Calculations on a (010) slab of orthorhombic Mo2NiB2 (slab thickness = 6.7 Å) with DFT (PBEsol) (remark: doubtful: it includes the strain energy of another functional's geometry) yield a surface energy γ of 3.55 J/m².
With DFT (PBE), we obtain for a (100) slab of TiTaSi2 (space group Immm) (slab thickness = 5.4 Å) (remark: doubtful) an average DOS within approximately ±0.2 eV of the Fermi level of 0.832 states/eV per atom.
With PBE+D3(BJ), we obtain for a sheet of ordered W0.5Mo0.5Se2 (space group C2/m) (1L) a CBM depth below vacuum of 3.67 eV.
Calculations on a neutral vacancy on the Te sublattice (V_Te) in a sheet of GaTe (periodic cell with 36 atoms) with RPBE (remark: doubtful) yield an ionization potential of 4.86 eV.
Calculations on the (111) surface of Cu2O (space group Pn-3m) (7.5 Å film) with HSE06 hybrid DFT yield a CBM depth below vacuum of 3.87 eV. In experiments on Cu2O (cuprite, Pn-3m), the electron affinity is 3.3 eV (approximate).
With PBE+D3(BJ), we obtain for a (001) slab of Cu3Al2 (space group C2/m) (slab thickness = 12.7 Å) (remark: doubtful: it includes the strain energy of another functional's geometry) a surface energy γ of 2.13 J/m².
With HSEsol, we obtain for Si substituting for B in a sheet of BN (6.25% Si) (remark: doubtful) a CBM depth below vacuum of 2.39 eV.
Calculations on a (110) film of Fe (about 8 Å thick, with Ru for the outermost Fe) with DFT (PBE) yield an average DOS within approximately ±0.2 eV of the Fermi level of 1.296 states/eV per atom, a near-EF spin polarization of 1.72 % and a highest spin moment of any atom of 2.513 μ_B.
With SevenNet-l3i5 (machine-learned potential), we obtain for a neutral vacancy on the Hf sublattice (V_Hf) in HfMoCN (space group P3m1) (36-atom cell, chemical potentials of the pure elements) an E_f of 2.25 eV.
With PET-OMat-S (machine-learned potential), we obtain for PdPtTe2 (space group P21/m) (remark: without LO-TO splitting) an ω_max(Γ) of 182 cm-1.
With r2SCAN+rVV10, we obtain for Sn2Ge2Se2TeS (space group Pm) a Voigt–Reuss–Hill shear modulus of 20.17 GPa, an E_Hill of 49.16 GPa, a largest normal-mode wavenumber at the simulation cell's Brillouin-zone center of 297.9 cm-1, an E_mix (ref. SnGeSeTe and SnGeSeS, both Pm) of 25.06 meV atom⁻¹ and a VRH Poisson's ratio of 0.218.
With r2SCAN meta-GGA, we obtain for a (110) slab of cubic Cs3AlF6 (space group Fm-3m) (slab thickness = 9.8 Å) a surface energy γ of 0.33 J/m².
With SCAN, we obtain for a (100) slab of TiGaSb (space group Fdd2) (slab thickness = 6.6 Å) (remark: doubtful: it includes the strain energy of another functional's geometry) a surface energy γ of 1.36 J/m².
With optB88-vdW, we obtain for AuZnGa (space group P31m) an average DOS within approximately ±0.4 eV of the Fermi level of 0.287 states/eV per atom.
Calculations on Rb2H4ZnCdO2I6 (space group P1) with DFT-LDA yield a hole eff. mass (directional harmonic avg.) of 0.833 m₀.
Calculations on Co2Cu (space group I4/mmm) with DFT (PBE) yield an average DOS within approximately ±0.4 eV of the Fermi level of 0.984 states/eV per atom, a near-EF spin polarization of -62.85 % and a highest spin moment of any atom of 1.645 μ_B.
Calculations on a (010) slab of ZrCoH3 (space group Cmcm) (slab thickness = 20.6 Å) with DFT (PBEsol) yield a distance between the top and bottom atomic planes of the slab of 19.50 Å and a minimum nearest-neighbour distance of 1.550 Å.
Calculations on CdCl2-type NiI2 (space group R-3m) with PBE+D3(BJ) (remark: not the ground state) yield a total magnetic moment per atom of 0.67 μB per atom.
With PBE+D3(BJ), we obtain for a neutral H interstitial in CsRb3H4 (space group Pm-3m) (32-atom cell, from the pure elements) (remark: doubtful: it includes the strain energy of another functional's geometry) an E_f of 1.11 eV.
Calculations on a (11-20) slab of CdHgBeTe3 (space group P3m1) (slab thickness = 6.7 Å) with DFT (PBE) yield a mean NN distance of 2.621 Å, a distance between the top and bottom atomic planes of the slab of 5.119 Å and a minimum nearest-neighbour distance of 2.391 Å.
With DFT (PBEsol), we obtain for HfTa3WC5 (space group Imm2) (remark: doubtful: the cell and its end members may not have kept one structure) an E_mix (ref. Ta4WC5 and Hf4WC5, both Immm) of -8.874 meV atom⁻¹.
Calculations on Ta substituting for Mo (next to 3 S and 3 Te) in Mo2SSeTe2 (space group P3m1) (1 in 8) with rev-vdW-DF2 yield an a of 3.412 Å, a lattice parameter c of 13.13 Å, a mean distance between the dopant and its 6 nearest neighbours of 2.615 Å and a relative change in mean atomic volume of 0.605 %.
Calculations on the (111) surface of Ag (space group Fm-3m) (12.0 Å film) with DFT-LDA yield a work function φ of 4.84 eV. Experiment gives the (111) surface of Ag (Fm-3m) a work function of 4.6 eV (fcc, (111) face, 300 K, UPS secondary electron cutoff).
Calculations on a sheet of GeSSe (space group P3m1) (4 ML) with PBEsol+D3 yield a calculated electronic band gap of 0.00 eV.
Calculations on Ga3Al3N5P (space group P3m1) with DFT (PBE) yield an a of 3.268 Å and a lattice parameter c of 16.18 Å.
With PET-MAD-S 1.6 (machine-learned potential), we obtain for ordered Sn0.75Ge0.25Te (space group Pm-3m) (remark: doubtful: the cell and its end members may not have kept one structure) an E_mix (ref. SnTe and GeTe, both Fm-3m) of 23.31 meV atom⁻¹.
With DFT (PBEsol), we obtain for the (100) surface of VGeO4 (space group Cmmm) (12.7 Å film) a mean NN distance of 1.828 Å, a distance between the top and bottom atomic planes of the slab of 12.34 Å and a minimum nearest-neighbour distance of 1.757 Å.
Calculations on In substituting for Mo in NbWMo2S8 (space group P-6m2) (1 in 8) with PBE+D3(BJ) yield an average DOS within approximately ±0.4 eV of the Fermi level of 0.329 states/eV per atom.
With revPBE, we obtain for a S substitutional on F (S_F) (site 2 of 3) in Li6F5Cl (space group P2/m) (1 out of 10) (remark: doubtful) a total magnetic moment per cell of 0.077 μ_B and a highest spin moment of any atom of 0.033 μ_B.
Calculations on Si7Ge (space group P-43m) with DFT-LDA (remark: doubtful: it includes the strain energy of another functional's geometry) yield an enthalpy of mixing ΔH_mix with respect to pure Fd-3m germanium and Fd-3m silicon of 4.565 meV atom⁻¹.
With vdW-DF-cx, we obtain for the (010) surface of Cs2KRbS6 (space group Cm) (11.4 Å film) a calculated electronic band gap of 1.52 eV.
With DFT (PBEsol), we obtain for a neutral Fe-on-Ni antisite in Fe7Ni (space group Cmmm) (32-atom cell) an average DOS within approximately ±0.4 eV of the Fermi level of 1.018 states/eV per atom, a near-EF spin polarization of 2.15 %, a total magnetic moment per cell of 69.05 μ_B and a highest spin moment of any atom of 2.440 μ_B.